[DFT (LDA)] zinc blende cadmium sulphide (F-43m, No. 216), uniaxial [111] strain of +2.4%, laterally clamped (remark: doubtful): static dielectric constant κ = 10; vs measured: unstrained CdS (wurtzite, P63mc): static permittivity = 9.12 (one of two values listed)
[DFT-r2SCAN] CsH2P (Cm, No. 8): static dielectric constant κ = 9
[PET-OMAD-S (machine-learned potential)] In2OTi6 (Fm-3m, No. 225): longitudinal wave speed cL in a polycrystal = 5.453 km/s, isotropic aggregate VS = 2.711 km/s, Debye temperature ΘD from the average sound velocity = 362.4 K
[GW (G0W0 from PBE)] Ba2O3Sr (P-3m1, No. 164): calculated minimum direct energy gap = 3.733 eV
[RS-DDH] BrGaI2 (Cm, No. 8): calculated minimum direct energy gap = 3.657 eV
[SOGGA] Cu4InLa (Cmmm, No. 65): mean atomic volume = 17 Å³/atom
[DFT-r2SCAN] Cs2F6FrI3 (C2/m, No. 12) (remark: doubtful): hole effective mass (harmonic mean over directions) = 1.969 m0
[DFT-PBEsol] B2CdGeO6 (R-3, No. 148), constrained to the MgB2GeO6 lattice (remark: without LO-TO splitting): ω_max(Γ) = 1325 cm^-1
[MS0] K3Mg2F7 (I4/mmm): formation energy from the elements = -3.3 eV atom⁻¹
[DFT-PBEsol] ordered Mg0.5Cd0.5SiP2 (I-4, No. 82), (001)-plane biaxial strain: +2.4%, cell clamped out of plane: ΔE vs. the undeformed cell = 12.72 meV atom⁻¹, average in-plane stress (tensile positive) = 3.874 GPa
[DFT (LDA)] InAl2PAs2 (I-4m2): calculated minimum direct energy gap = 1.226 eV
[PET-OMat-S (machine-learned potential)] IGZO (R3m, No. 160), (0001) in-plane biaxial strain of -1%: isotropic average of the lattice thermal conductivity tensor at 300 K = 17.63 W m⁻¹ K⁻¹, phonon thermal conductivity κph in the plane normal to c at 300 K = 21.18 W m⁻¹ K⁻¹, lattice thermal conductivity κL along c at 300 K = 10.52 W m⁻¹ K⁻¹, direction-averaged lattice contribution to the thermal conductivity at 300 K with every element isotopically pure = 18.07 W m⁻¹ K⁻¹
[WC] ordered CuIn0.5Ga0.5Te2 (I-42m, No. 121): formation energy from the elements = -0.2 eV atom⁻¹
[DFT-HSE06] Pd2Cu (I4/mmm): calculated bandgap = 0.0 eV
[DFT-r2SCAN] PtPd2 (Cmcm), -1.5% uniaxial strain along [001]: DOS near EF (about ±0.2 eV) = 1.813 states/eV per atom, ΔE vs. the undeformed cell = 0.572 meV atom⁻¹, uniaxial stress σ (positive in tension) = -1.083 GPa
[PET-OMAD-S (machine-learned potential)] GaSi2Zr (I4/mmm, No. 139): mean atomic volume = 16 Å³/atom
[DFT-PBEsol] AgInNi (Imma, No. 74): mean atomic volume = 18 Å³/atom
[DFT (LDA)] AlBi2O6Sc (R3, No. 146): mean atomic volume = 12 Å³/atom
[HSE12s] scheelite LuNbO4 (I41/a), +1% biaxial strain in the (001) plane, other dimensions held: calculated minimum direct energy gap = 5.692 eV
[DFT-r2SCAN] CdNa2S4Sn (I-4, No. 82): lattice constant a = 6.447 Å, unit-cell parameter c = 10.29 Å, ρ_calc = 3.149 g/cc, average nearest-neighbor distance ⟨dNN⟩ = 2.514 Å, average distance from S to its 4 nearest neighbors = 2.625 Å
[HSE06+D3] C2HgN2S2 (P2_1/c, No. 14) (remark: without LO-TO splitting): ω_max(Γ) = 2282 cm^-1; vs measured: C2HgN2S2 (C2/m): highest zone-centre phonon = 2112 cm⁻¹ (Raman spectroscopy)
[r²SCAN+rVV10] fcc gold, (111) in-plane biaxial strain of -1.5%: DOS near EF (about ±0.2 eV) = 0.268 states/eV per atom, mean Fermi speed = 14.28 10⁵ m/s, Drude ħω_p (rms average over x, y and z) = 9.199 eV, intraband plasma frequency ωp (E ∥ ab) = 9.251 eV, ωp ∥ c = 9.096 eV, ρ × λ (directional average) = 8.418 10⁻¹⁶ Ω m²; vs measured: unstrained Au (Fm-3m): plasma energy = 8.83 eV (optical constants), plasma energy = 8.6 eV (Drude fit to optical data), plasma energy = 9.03 eV
[DFT-HSE06] Hg3S2Se (C2/c, No. 15): calculated minimum direct energy gap = 2.363 eV
[PET-MAD-S 1.6+D3(BJ) (machine-learned potential)] ordered Cd0.5Zn0.5SiP2 (I-4, No. 82): elastic stiffness constant C44 = 60.60 GPa, isotropic Poisson ratio (VRH) = 0.267, longitudinal wave speed cL in a polycrystal = 6.204 km/s, isotropic aggregate VS = 3.498 km/s, Debye temperature ΘD from the average sound velocity = 428.3 K
[DFT-PBEsol] Sc2Sn (P63/mmc) (remark: without LO-TO splitting): ω_max(Γ) = 242 cm^-1
[DFT-PBEsol] In3SSe (P2/m, No. 10): DOS near EF (about ±0.2 eV) = 0.249 states/eV per atom
[PET-OMAD-S (machine-learned potential)] ordered InAs0.4Sb0.6 (Imm2, No. 44): formation energy from the elements = -0.1 eV atom⁻¹
[MACE-MPA-0 (machine-learned potential)] Mg7S3Te4 (Imm2, No. 44): min. optical phonon freq. at Γ (imag. as negative) = 34.86 cm^-1
[DFT-HSE06] CaO2Zn (R-3m, No. 166), constrained to the SrZnO2 lattice: calculated bandgap = 3.5 eV
[HSE12] Ag2AuSe4TiTl (P-42m, No. 111): bulk modulus K = 34 GPa
[DFT-HSE06] C4SiTiW2 (P3m1, No. 156): mean atomic volume = 12 Å³/atom
[DFT-PBEsol] Pd2GaAl2 (P-3m1): DOS near EF (about ±0.2 eV) = 0.235 states/eV per atom, Drude ħω_p (rms average over x, y and z) = 5.861 eV, intraband plasma frequency ωp (E ∥ ab) = 6.387 eV, ωp ∥ c = 4.631 eV, ρ × λ (directional average) = 14.13 10⁻¹⁶ Ω m², (ρλ)_ab = 12.03 10⁻¹⁶ Ω m²